Calculated properties

crystal, space group, system, measured, functional, remark, result
wurtzite indium nitride, -, "(11-20) surface, film 9.0 angstroms in thickness", InN (P63mc): electron affinity = 5.8 eV, GGA-PBEsol, -, electron affinity χ 5.0 eV
thortveitite-type scandium pyrogermanate, "C2/m, no. 12", -, -, GGA-PBE, -, ρ 4.083 g/cc; average nearest-neighbor distance 1.825 Å; lattice parameter a 6.608 Å; b lattice parameter 8.804 Å; cell parameter along the c axis 4.978 Å; lattice parameter β (conventional cell) 102.8 °
YNi2Si2, I4/mmm, "(100) surface, 5.9 Å film", -, GGA-PBE, doubtful: it includes the strain energy of another functional's geometry, specific surface energy 1.8 J/m²
MoSeTe, "P-3m1, no. 164", "two-dimensional (2D) nanosheet, 2-layer-thick film", -, LDA, -, ionisation energy 5.7 eV
Ge2Si3, "C2/m, no. 12", "point defect In_Ge (next to 3 Ge and 1 Si), 1-in-12 replacement", -, SevenNet-0 (machine-learned potential), -, substitution energy 0.7 eV
SiGe, "P3m1, no. 156", "neutral point defect H_i, Ge-rich environment, 32 atoms per supercell", -, MACE-MPA-0 (machine-learned potential), -, formation enthalpy 1.0 eV
WMo intermetallic, "Cmmm, no. 65", -, -, MACE-MPA-0 (machine-learned potential), -, average volume per atom 16 Å3/atom
Sr2TiTaO6, P4/mmm, "Bi substituting for Sr, 25% Bi", -, GGA-PBE, -, mean density of states in a window of roughly ±0.4 eV centred on EF 0.366 states/eV per atom
SbNbS4, P-6m2, "Hf substituting for Nb, 1 in 4", -, MACE-MPA-0 (machine-learned potential), doubtful: it includes the strain energy of another functional's geometry, substitution energy -1.4 eV
hafnium zirconium niobium oxide (HfZrNb2O8), "P422, no. 89", -, -, MACE-MPA-0 (machine-learned potential), -, average volume per atom 11 Å3/atom
tungsten molybdenum vanadium sulfide (WMoVS6), "Cm, no. 8", "two-dimensional (2D) nanosheet, 1L", -, rev-vdW-DF2, -, mean density of states in a window of roughly ±0.2 eV centred on EF 0.448 states/eV per atom
Mg2Cu3Zn intermetallic, "R-3m, no. 166", "point defect Li_Zn, 1-in-4 replacement", -, GGA-PBE, -, mean density of states in a window of roughly ±0.4 eV centred on EF 0.397 states/eV per atom
Hg2Cs4Te3S, "Pm, no. 6", -, -, GGA-PBEsol, -, electron effective mass m* 0.41 m₀
MnFe6 intermetallic, "C2/m, no. 12", "(001) surface, film 7.2 angstroms in thickness", -, GGA-PBEsol, doubtful, mean density of states in a window of roughly ±0.2 eV centred on EF 2.124 states/eV per atom
aluminum indium gallium oxide (Al2InGaO6), "R3, no. 146", "point defect Zn_Ga, 1-in-4 replacement", -, GGA-PBEsol, -, total magnetic moment per cell 0.999 μ_B; max. atomic spin moment ms 0.095 μ_B
indium gallium arsenide (InGaAs2), "Cm, no. 8", "(010) surface, film 8.3 angstroms in thickness", "bulk Ga0.5In0.5As (alloy, F-43m): band gap = 0.81 eV", GGA-PBEsol, -, theoretical electronic band gap 1.0 eV
fcc palladium, -, -, -, LDA+SOC, -, mean density of states in a window of roughly ±0.2 eV centred on EF 2.053 states/eV per atom; average Fermi velocity 2.952 10⁵ m/s
keatite (silica), -, "(001) surface, film 9.1 angstroms in thickness", "bulk SiO2 (quartz, P3121): band gap = 9.0 eV (approximate)", PBE0@PBE, -, theoretical electronic band gap 5.9 eV
3R-WS2, R3m, -, WS2 (P63/mmc): formation enthalpy = -259.4 kJ/mol (thermochemical tables), PBE+D3(BJ), -, formation energy per atom -1.0 eV atom⁻¹
zirconium titanate, "P2/c, no. 13", "(001) surface, film 7.7 angstroms in thickness", -, LDA, -, ionisation energy 6.5 eV
zirconium ditelluride, "P-3m1, no. 164", "neutral point defect V_Te, -0.75% biaxial (0001) strain, 27-atom supercell, Zr-rich conditions", -, LDA, doubtful: it includes the strain energy of another functional's geometry, formation enthalpy 1.3 eV
B2AlN3, "P3m1, no. 156", "point defect Si_B (site 2 of 4), x_Si = 25%", -, PBE+D3(BJ), "doubtful: the moment doesn't fit the electron count, so bands are partly filled on this k-mesh", theoretical max. energy gap near EF 2.406 eV; theoretical HOMO-LUMO gap 0.000 eV
luzonite-type Ga3InAs4, -, -, -, GGA-PBEsol, -, average volume per atom 24 Å3/atom
monoclinic silver carbonate, -, "(001) surface, film 4.9 angstroms in thickness", -, r²SCAN, -, electron affinity χ 4.1 eV
Cd2HfZrO6, R3, -, -, GGA-PBEsol, -, electron effective mass m* 0.38 m₀
calcium ruthenium trioxide, "Pnma, no. 62", "(100) surface, film 8.3 angstroms in thickness", -, r²SCAN, doubtful: it includes the strain energy of another functional's geometry, specific surface energy 1.5 J/m²
indium gallium arsenide (In3Ga2As5), "Imm2, no. 44", -, -, GGA-PBEsol, -, average volume per atom 26 Å3/atom
tetragonal WSi2, I4/mmm, -, -, rSCAN, -, mean density of states in a window of roughly ±0.4 eV centred on EF 0.103 states/eV per atom
yttrium scandium nitride (YSc4N5), "C2/m, no. 12", "(100) surface, film 18.6 angstroms in thickness", -, GGA-PBE, doubtful: it includes the strain energy of another functional's geometry, specific surface energy 3.0 J/m²
fcc nickel, -, "point defect Pd_Ni, 1-in-27 replacement", -, GGA-PBEsol, -, mean density of states in a window of roughly ±0.4 eV centred on EF 1.545 states/eV per atom; degree of spin polarisation around EF -68.91 %; total magnetic moment per cell 17.69 μ_B; max. atomic spin moment ms 0.713 μ_B
boron nitride, "Fmm2, no. 42", "two-dimensional (2D) nanosheet, 5-layer-thick film", "BN (cubic, F-43m): electron affinity = -0.3 eV", LDA, -, electron affinity χ 2.0 eV
rock-salt scandium nitride, "Fm-3m, no. 225", "neutral point defect V_Sc, Sc-rich environment, 32 atoms per supercell", -, SevenNet-l3i5 (machine-learned potential), -, formation enthalpy 8.4 eV